TaCo2Al (Fm-3m) by LDA (VWN) → density of states within about 0.4 eV of the Fermi level 0.721 states/eV per atom, spin polarisation near the Fermi level -5.70 %, largest spin moment on one atom 0.820 μB [measured: ordered moment = 0.75 μB (for Co)]
Ba2Pt4Ga3Sb (C222) by AM05 → density of states within about 0.4 eV of the Fermi level 0.427 states/eV per atom
Mg2Pt5Au (Pbam) by HSE06 → density of states within about 0.4 eV of the Fermi level 0.592 states/eV per atom
BaSr4Ca4 intermetallic (I4/mmm), neutral antisite Ba on the Sr sublattice (BaSr), calculated in a cell of 27 atoms by r²SCAN+SOC → density of states within about 0.4 eV of the Fermi level 1.225 states/eV per atom
titanium rhodium nitride (Ti2RhN) (R-3m), P dopant on a N site (PN), site fraction 1/7 by r²SCAN → density of states within about 0.4 eV of the Fermi level 0.662 states/eV per atom
PtPd12Bi3 (P4/mmm) by PBEsol → density of states within about 0.4 eV of the Fermi level 0.783 states/eV per atom
titanium gold indium nitride (Ti4AuInN2) (P-6m2), Si dopant on an In site (SiIn), site fraction 1/4 by SG4 → density of states within about 0.4 eV of the Fermi level 0.500 states/eV per atom
AgZn4In intermetallic (F-43m), Cd dopant on a Zn site (CdZn), site fraction 1/16 by r²SCAN (remark: doubtful) → density of states within about 0.4 eV of the Fermi level 0.252 states/eV per atom
LaCo2BP (I4mm), neutral La vacancy, 25-atom cell by OFR2 → density of states within about 0.4 eV of the Fermi level 0.590 states/eV per atom
Nb3B4 (C2/m) by r²SCAN-L → density of states within about 0.4 eV of the Fermi level 0.306 states/eV per atom
zirconium cobalt boride (ZrCo3B2) (R-3m) by HSE06 → density of states within about 0.4 eV of the Fermi level 0.288 states/eV per atom
silver copper fluoride (AgCu4F8) (C2/m), neutral vacant F site (VF) (site 1 of 3), calculated in a cell of 26 atoms by BEEF-vdW (remark: doubtful: the average over energy may be far from the value at the Fermi level itself, and can even change the other way) → density of states within about 0.4 eV of the Fermi level 0.389 states/eV per atom, spin polarisation near the Fermi level -72.04 %
L12 PtNi3 (Pm-3m) by r²SCAN+rVV10 → density of states within about 0.4 eV of the Fermi level 1.132 states/eV per atom, spin polarisation near the Fermi level -71.63 %, largest spin moment on one atom 0.874 μB
niobium tungsten aluminum nitride (NbW4AlN6) (P3m1), neutral vacant N site (VN) (site 2 of 6), calculated in a cell of 48 atoms by HISS → density of states within about 0.4 eV of the Fermi level 0.396 states/eV per atom
Cs4KRb3Cd8Sb4As4 (P1) by PBEsol → density of states within about 0.4 eV of the Fermi level 0.092 states/eV per atom, energy of mixing from CsRbCd2SbAs and CsKCd2SbAs in the P1 structure 0.199 meV/atom
Au5Ag4In3 intermetallic (Cm), neutral vacant In site (VIn) (next to 3 Ag, 5 Au and 4 In), calculated in a cell of 36 atoms by HSE06 → density of states within about 0.4 eV of the Fermi level 0.234 states/eV per atom